How well do first-principles methods describe KNaPt(CN)4·3H2O (Cc)?

### Volume
| source | value | notes |
|---|---|---|
| r2SCAN+rVV10 | 12.36 Å³/atom | calculated |
| experiment | 13.18 Å³/atom | diffraction |